G0W0 with spin-orbit coupling predicts that In₅AgSe₈ in P4̄2m has a calculated energy band gap of 1.35 eV. In the lab, In5AgSe8 (P-42m) shows a band gap of 1.1 eV (polycrystal, UV-vis absorption edge).